Calculated properties

* Pb3ZrTi2O9 [Pmm2], +1% biaxial strain in the (001) plane: r2SCAN lattice constant a 4.022 Å, lattice constant b 11.96 Å, lattice constant c 4.236 Å, theoretical density 7.764 g cm⁻³, ⟨d$_{NN}$⟩ 2.030 Å, shortest O nearest-neighbour distance 1.764 Å
* RhAl$_2$ [#123]: revPBE DOS near E$_F$ (about ±0.2 eV) 0.428 states/eV per atom, average Fermi velocity 7.067 10⁵ m/s, VRH shear modulus G 62.40 GPa, aggregate Young's modulus Y (VRH) 160.0 GPa, elastic stiffness coefficient c$_{11}$ 238.5 GPa, elastic stiffness coefficient c$_{12}$ 31.42 GPa
* ScAlN$_2$ [#12]: MACE-MPA-0 (machine-learned potential) cell volume per atom 10.1 Å³ per atom
* NiGeSe$_2$ [#99]: optB86b-vdW (remark: doubtful) DOS near E$_F$ (about ±0.2 eV) 0.351 states/eV per atom
* WMoS$_4$, 2D slab, uniaxial strain of +2% in the sheet plane, transverse to the shortest primitive vector: PBE electron effective mass 0.37 m_0
* Pt$_3$NiGeSi$_3$ [#6], pressure: 5 GPa: PET-OMat-S (machine-learned potential) cell volume per atom 14.5 Å³ per atom
* B2 CoGa [#221], +0.8% uniaxial deformation along [111]: PBE cell volume per atom 12.0 Å³ per atom; vs experimental value: unstrained CoGa (Pm-3m): volume = 11.98 Å³/atom (diffraction)
* MgScAgTl [F-43m]: PBE elastic stiffness coefficient c$_{44}$ 43.21 GPa, polycrystalline Poisson's ratio ν (Hill average) 0.314, longitudinal wave speed c$_L$ in a polycrystal 3.648 km s⁻¹, transverse acoustic velocity v$_T$ in polycrystalline form 1.899 km s⁻¹, θ$_D$^el 228.9 K